Computed values

Q: What does DFT-PBEsol give for NiPt$_{6}$Co [P4/mmm]?
A: The elastic stiffness constant C$_{11}$ is 379.7 GPa, the elastic stiffness constant C$_{12}$ is 216.4 GPa, the elastic stiffness constant C$_{13}$ is 215.9 GPa, the elastic stiffness constant C$_{33}$ is 378.9 GPa, the elastic stiffness constant C$_{44}$ is 133.8 GPa and the Poisson's ratio (Voigt–Reuss–Hill average) is 0.321.

Q: What does r2SCAN+SOC give for GaPt$_{3}$Y$_{4}$ [Pmm2] (+2% biaxial strain parallel to (001))?
A: The density of states within about 0.2 eV of the Fermi energy is 0.610 states/eV per atom.

Q: What does GW (G0W0 from r2SCAN) give for PdRb$_{2}$H$_{6}$ [Fm$\bar{3}$m] (-1% biaxial strain parallel to (001))?
A: The theoretical electronic band gap is 6.12 eV.

Q: What does AM05 give for ordered Mg$_{0.2}$Zn$_{0.8}$O [Immm]?
A: The theoretical minimum direct band gap is 1.411 eV.
When Mg0.2Zn0.8O (alloy, Fm-3m) is measured, the smallest direct gap is 4.73 eV (film, abstract says band gap).

Task: estimate the PET-MAD-S 1.6 (machine-learned potential) result for Ga$_{2}$ZnPo$_{4}$ [Fmm2].
Answer: volume 32.9 Å3/atom

Q: What does MACE-MPA-0 (machine-learned potential) give for Au$_{12}$Mn$_{3}$Sc [P4/mmm] (remark: not the ground state)?
A: The volume is 17.8 Å3/atom.

Task: estimate the MACE-MPA-0 (machine-learned potential) result for HgCu$_{2}$SiS$_{3}$Se [Cm] (remark: without LO-TO splitting).
Answer: highest-frequency Γ mode without LO–TO splitting 447 cm^-1

Q: What does DFT (r2SCAN) give for Ga$_{3}$Ir$_{2}$Mg$_{2}$ [C2/m] (-1.2% biaxial strain parallel to (001))?
A: The cell parameter a is 9.378 Å, the cell parameter along the b axis is 3.828 Å, the c-axis length is 6.957 Å, the ρ is 9.145 g/cm^3, the mean nearest-neighbour distance is 2.551 Å and the shortest Mg–neighbor distance in the first coordination shell is 2.700 Å.

Task: estimate the DFT (r2SCAN) result for Zn$_{2}$Ag$_{3}$CuSi$_{2}$S$_{8}$ [P1] (+2% [010] uniaxial strain).
Answer: cell parameter a 6.323 Å, cell parameter along the b axis 6.979 Å, c-axis length 7.296 Å, ρ 4.284 g/cm^3, mean nearest-neighbour distance 2.240 Å and shortest S–neighbor distance in the first coordination shell 2.112 Å

Task: estimate the DFT-PBEsol result for VTi$_{3}$Te$_{6}$ [R$\bar{3}$].
Answer: ΔH$_{f}$ -0.67 eV atom⁻¹

Task: estimate the DSH result for C18H8Se4 [P21/c].
Answer: theoretical minimum direct band gap 3.387 eV

Task: estimate the PBEsol+SOC result for Al$_{5}$Co$_{4}$Mn [P4/mmm].
Answer: density of states within about 0.2 eV of the Fermi energy 0.473 states/eV per atom, largest atomic spin magnetic moment 1.920 μB and maximum absolute local orbital moment 0.018 μB

Task: estimate the MACE-MPA-0 (machine-learned potential) result for Fe$_{3}$PdPt [I4mm] (remark: without LO-TO splitting).
Answer: highest-frequency Γ mode without LO–TO splitting 234 cm^-1

Q: What does PET-OMat-S (machine-learned potential) give for GaAl2BAs4 [Imm2]?
A: The ΔH$_{f}$ is 0.10 eV atom⁻¹.

Task: estimate the DFT (r2SCAN) result for TaIrCoCu [F-43m].
Answer: bulk modulus B 257 GPa

Q: What does DFT-PBEsol give for PuOs2 [P63/mmc] (+0.75% shear strain between [1-100] and [11-20])?
A: The mean nearest-neighbour distance is 2.746 Å, the shortest Os–neighbor distance in the first coordination shell is 2.566 Å and the distance from osmium to the furthest atom in its first coordination sphere is 2.716 Å.

Task: estimate the DFT (LDA) result for Li$_{2}$RbBrCl$_{2}$ [Immm] (+0.8% [010] uniaxial strain).
Answer: volume 22.4 Å3/atom

Task: estimate the PET-OMat-S (machine-learned potential) result for Ni$_{3}$Co$_{5}$Fe$_{2}$ [P3m1].
Answer: ΔH$_{f}$ 0.01 eV atom⁻¹

Q: What does r2SCAN+D3(BJ) give for Nb$_{3}$TiS$_{8}$ [P$\bar{3}$m1] (-3% equibiaxial strain in (0001), other strain components zero)?
A: The theoretical electronic band gap is 0.00 eV.

Q: What does DFT (r2SCAN) give for MgAs$_{2}$O$_{6}$ [P$\bar{4}$2$_{1}$m]?
A: The ρ is 5.118 g/cm^3, the mean nearest-neighbour distance is 1.784 Å, the cell parameter a is 4.462 Å, the c-axis length is 8.805 Å and the average distance from the As site to its 6 nearest neighbors is 1.864 Å.

Q: What does DFT-PBEsol give for Ag$_{2}$SbOF$_{5}$ [Imm2]?
A: The ΔH$_{f}$ is -1.54 eV atom⁻¹.

Task: estimate the WC result for KFeF6 [R-3].
Answer: theoretical electronic band gap 1.55 eV

Task: estimate the TM result for ordered Zr$_{0.5}$Ti$_{0.5}$SeTe [P3m1] (pressurized to 4.5 GPa).
Answer: density of states within about 0.2 eV of the Fermi energy 0.347 states/eV per atom

Q: What does r2SCAN+SOC give for MoP$_{2}$ [C2/m] (-2.4% [001] uniaxial strain)?
A: The volume is 14.5 Å3/atom.